According to SCAN, rhombohedral SnGe₄STe₄ [R3m] has a theoretical smallest direct gap of 0.706 eV.

At the GGA-PBEsol level, the monoclinic ScAlO₃(001) surface [C2/m] (d_slab = 19.2 Å) shows an electron affinity of 2.34 eV.

According to GGA-PBEsol, Si-site Bi (Bi_Si) (site 1 of 2) in orthorhombic ordered Ge₀.₂₅Si₀.₇₅O₂ [Immm] (1 out of 9) has a lattice constant a of 5.601 Å, a lattice constant b of 6.176 Å, a lattice constant c of 6.100 Å, a mean distance from the doped site to its 6 nearest neighbours of 2.100 Å and a change in volume per atom of 7.280 %.

According to r²SCAN, a neutral missing K atom (V_K) (site 1 of 3) in monoclinic K₆Si₂O₇ [P2₁/c] (30 atoms per supercell, pure elements as reference) has a formation energy of 3.94 eV.

At the r²SCAN level, the 211 MAX phase V₂AlC(101̄0) surface (d_slab = 5.0 Å) shows a surface energy of 2.99 J/m2.

At the MACE-MPA-0 (machine-learned potential) level, the orthorhombic ZrPtSi(010) surface [Pnma] (d_slab = 3.9 Å) shows a surface energy of 2.10 J/m2.

According to PBE+D3(BJ), a freestanding sheet of monoclinic TiSn₂Se₆ [C2/m] (1L nanosheet) has a formation energy of -0.46 eV/atom.

According to SevenNet-0 (machine-learned potential), Ge substituting for In in wurtzite InN [P63mc] (1 in 18) has a substitution energy of -0.29 eV.

According to GGA-PBE, N-site C (C_N) in hexagonal Li₃N [P6/mmm] (1-in-8 doping, with +1% equibiaxial strain parallel to (0001)) has a substitution energy of 3.60 eV.

At the MACE-MPA-0 (machine-learned potential) level, monoclinic Sn₂SiGeS₄Se₄ [C2] shows a bulk modulus of 16 GPa.

At the DFT-LDA level, a freestanding sheet of monoclinic Ge₂Bi₃SbTe₈ [Pm] (1L nanosheet) shows an electron affinity of 4.43 eV.

According to DFT-LDA, a sheet of LaYC2I2 [Cm] (1 layer) has a density of states within about 0.2 eV of the Fermi level of 0.259 states/eV per atom.

At the DFT-LDA level, trigonal TiTaNbC₃ [P3m1] shows a lattice constant a of 3.095 Å and a lattice constant c of 7.556 Å.

At the GGA-PBE level, Sn-site As (As_Sn) in orthorhombic ordered Sn₀.₁₂₅Ge₀.₈₇₅ [Pmm2] (1 out of 4) (remark: doubtful) shows a density of states within about 0.4 eV of the Fermi level of 0.127 states/eV per atom.

According to GGA-PBE, neutral As on the C site (As_C) in hexagonal Ca₃VCAs₂ [P6̄m2] (28-atom supercell) has a mean outward shift of the defect site's first shell of neighbours of 0.506 Å and a largest shift of a host atom of 0.506 Å.

According to GGA-PBEsol, the tetragonal VTaC₂(110) surface [P4/mmm] (d_slab = 4.3 Å) has a mean distance to the nearest neighbour of 2.057 Å, a distance between the film's outermost nuclei of 2.181 Å and a shortest distance between two atoms of 2.009 Å.

According to PBE+D3(BJ), a neutral missing N atom (V_N) (site 1 of 4) in trigonal ordered In₀.₂₅Al₀.₇₅N [P3m1] (32 atoms per supercell, pure elements as reference) (remark: doubtful: it includes the strain energy of another functional's geometry) has a formation energy of 5.60 eV.

According to GGA-PBE, tetragonal BaSrHf₂O₆ [P4/mmm] (remark: doubtful) has a hole mass (harmonic mean over directions) of 1.270 m_e.

At the HSE level, 3R-MoTe2 [R3m] shows a theoretical widest gap near the Fermi level of 1.185 eV and a theoretical gap between filled and empty levels of 1.185 eV. Experimentally, MoTe2 (2H, P63/mmc) has a band gap of 0.88 eV (300 K, infrared measurement at ambient conditions).

According to HSE06@PBE, the hexagonal Ga₃PAs₂(101̄0) surface [P6₃mc] (d_slab = 3.4 Å) has a theoretical smallest direct gap of 2.632 eV.

According to GGA-PBE, the (11-20) surface of ScTlSe2 [R-3m] (7.8 Å film) has an ionization energy of 4.61 eV.

According to GGA-PBEsol, rhombohedral Cd₃ZnTe₃S [R3m] has a hole mass (harmonic mean over directions) of 0.204 m_e, a shear modulus (Hill average) of 16.41 GPa, a Young's modulus (Hill average) of 44.16 GPa, a highest zone-centre vibration of the computed cell of 257.1 cm⁻¹, an energy of mixing from Cd3ZnTe4 and Cd3ZnS4 in the P-43m structure of 28.82 meV/atom and a Poisson's ratio (Hill average) of 0.346.

According to DFT-LDA, a sheet of 2H-SnS2 [P-3m1] (1 layer) has a theoretical band gap of 1.39 eV. Experiment gives SnS2 (P-3m1) a band gap of 2.27 eV (monolayer).

According to DFT-LDA, the rhombohedral ordered AlP₀.₅As₀.₅(112̄0) surface [R3m] (d_slab = 9.9 Å) (remark: doubtful: it includes the strain energy of another functional's geometry) has a surface energy of 0.98 J/m2.